Simulation summary

Q: What does SevenNet-0 (machine-learned potential) give for trigonal ordered Ga₀.₅Al₀.₅N [P3m1, trigonal] (remark: without LO-TO splitting)?
A: The top optical phonon is 660 cm⁻¹.

Q: What does r2SCAN meta-GGA give for orthorhombic HfGe₃O₈ [Cmmm, orthorhombic] ((001) in-plane biaxial strain of -3.6%) (remark: doubtful)?
A: The energy relative to the unstrained cell is 37.38 meV/atom.

Q: What does LAK give for cubic Mn₃SnC [Pm3̄m, cubic] (+2% biaxial (001) strain at constant perpendicular cell length)?
A: The calculated band gap is 0.00 eV.
Experiment gives unstrained Mn3SnC (Pm-3m) a band gap of 0 eV (a metal, no gap).

Q: What does DFT-LDA give for trigonal TiSn₃S₄Se₄ [P3m1, trigonal] (+1.5% biaxial (0001) strain at constant perpendicular cell length) (remark: doubtful: the gap is so narrow that the bands may be crossed or inverted)?
A: The calculated band gap is 0.06 eV.

Task: estimate the DFT-LDA result for YGa2N3 [P-3m1].
Answer: calculated smallest direct gap 1.242 eV

Q: What does GGA-PBEsol give for monoclinic HfZrTi₂Si₄ [Pm, monoclinic] ((010) in-plane biaxial strain of +3%)?
A: The lattice constant a is 5.274 Å, the lattice constant b is 3.610 Å, the lattice constant c is 6.868 Å, the density is 6.067 g/cm³, the mean distance to the nearest neighbour is 2.534 Å and the shortest distance from Zr to its first shell of neighbours is 2.714 Å.

Q: What does DFT-LDA give for CdSb-type zinc monoantimonide (under an applied pressure of 8 GPa)?
A: The calculated band gap is 0.00 eV.
When ZnSb (Pbca) at ambient pressure is measured, the band gap is 0.56 eV.

Task: estimate the GW (G₀W₀@PBEsol) result for tetragonal lead(II) titanate (uniaxially strained by -1.5% along [100]).
Answer: calculated smallest direct gap 4.452 eV

Q: What does HSE06@PBE give for monoclinic MgSnO₂ [Pm, monoclinic] (under an applied pressure of 2.5 GPa)?
A: The calculated smallest direct gap is 2.265 eV.

Q: What does rigid-ion Morse (force field) give for rhombohedral Mg₄Zn₃O₇ [R3̄m, rhombohedral] ((0001) in-plane biaxial strain of -1.2%)?
A: The volume is 9.2 Å³ per atom.

Task: estimate the GGA-PBEsol result for orthorhombic ordered W₀.₅Mo₀.₅Ni [Pmm2, orthorhombic].
Answer: volume 12.8 Å³ per atom

Task: estimate the PET-MAD-S 1.6+D3(BJ) (machine-learned potential) result for BiSb3Se2Te4 [Cm] (+2.25% uniaxial strain along [010]).
Answer: volume 31.6 Å³ per atom

Q: What does GGA-PBE give for monoclinic Cd₅MgTe₆ [C2/m, monoclinic]?
A: The volume is 29.4 Å³ per atom.

Q: What does rev-vdW-DF2 give for monoclinic Ge₂BiSb₃Te₈ [Pm, monoclinic]?
A: The shortest distance from Te to its first shell of neighbours is 2.851 Å and the longest distance from Te to its first shell of neighbours is 3.280 Å.

Task: estimate the PET-OMat-S (machine-learned potential) result for tetragonal ordered Sn₀.₅Ge₁.₅Pb [I4̄m2, tetragonal].
Answer: bulk modulus 40 GPa

Task: estimate the GGA-PBEsol result for orthorhombic SnGeSeTe [Pmm2, orthorhombic] ((001) in-plane biaxial strain of +0.75%).
Answer: volume 27.6 Å³ per atom

Q: What does GGA-PBE give for a free-standing 2D crystal of LiScCl₄ (remark: without LO-TO splitting)?
A: The top optical phonon is 392 cm⁻¹.

Q: What does GGA-PBE give for MnCu [R-3m] (remark: doubtful)?
A: The density of states within about 0.2 eV of the Fermi level is 1.177 states/eV per atom and the mean Fermi velocity is 3.358 10⁵ m/s.

Task: estimate the GGA-PBEsol result for wurtzite MgO [P63mc].
Answer: lowest optical phonon at the zone centre (negative if imaginary) 191.9 cm⁻¹ and mean electronic relative permittivity 3.010
When MgO (Fm-3m) is measured, the electronic permittivity is 3 (square of refractive index).

Q: What does AM05 give for defect chalcopyrite zinc gallium sulfide?
A: The hole mass (harmonic mean over directions) is 0.460 m_e.

Task: estimate the SevenNet-l3i5 (machine-learned potential) result for monoclinic Li₂TaNbO₆ [C2, monoclinic] ((100) in-plane biaxial strain of +0.5%).
Answer: volume 12.8 Å³ per atom

Q: What does PBEsol0 give for orthorhombic ordered In₀.₂₅Al₀.₇₅P [Amm2, orthorhombic]?
A: The calculated smallest direct gap is 2.898 eV.

Q: What does MACE-MPA-0 (machine-learned potential) give for rhombohedral Sn₃Si₄Ge₇ [R3m, rhombohedral] (R3m configuration, 29% heteroatomic pairs)?
A: The lowest optical phonon at the zone centre (negative if imaginary) is 29.48 cm⁻¹.

Q: What does MACE-MPA-0 (machine-learned potential) give for cubic Ni₄TiGeO₈ [F4̄3m, cubic] (remark: not the ground state)?
A: The volume is 10.5 Å³ per atom.